Simulation summary

## tetragonal TiRuIrAl [P4mm, tetragonal], +1.2% biaxial strain in the (110) plane
GGA-PBEsol results
volume per atom: 14 Å^3/atom

## orthorhombic GeSi2 [Imma, orthorhombic], at 3 GPa
GGA-PBEsol results
cell length a: 3.851 Å
unit cell dimension b: 11.55 Å
lattice parameter c: 5.447 Å
crystal density: 3.530 g/cm³
average nearest-neighbour interatomic distance: 2.343 Å

## trigonal CdSiAsCl [P3m1, trigonal]
rev-vdW-DF2 results
remark: doubtful
density of electronic states g(E) within roughly 0.2 eV on either side of the Fermi level: 0.241 states/eV per atom

## 1T-GeS2 [P-3m1, trigonal]
HSE results
theoretical E_g (direct): 2.054 eV

## θ-Al2O3 [C2/m, monoclinic], +1% uniaxial strain along [010]
GGA-PBE results
remark: without LO-TO splitting
highest optical phonon frequency at Γ: 800 cm^-1
experiment: unstrained Al2O3 (corundum, R-3c): highest zone-centre phonon = 751 cm⁻¹ (ceramic, Raman backscattering)

## CoFe [P-6m2], -1.5% biaxial strain in the (0001) plane
MEAM (force field) results
remark: without LO-TO splitting
highest optical phonon frequency at Γ: 309 cm^-1

## orthorhombic ScTaO4 [Cmmm, orthorhombic]
GW (G₀W₀@PBE) results
theoretical E_g (direct): 3.938 eV

## monoclinic IrCo3Si4 [Pm, monoclinic]
GGA-PBE results
density of electronic states g(E) within roughly 0.2 eV on either side of the Fermi level: 0.408 states/eV per atom
electron spin polarization in an energy window around E_F: -17.28 %
largest single-site spin moment (m_max): 0.301 μ_B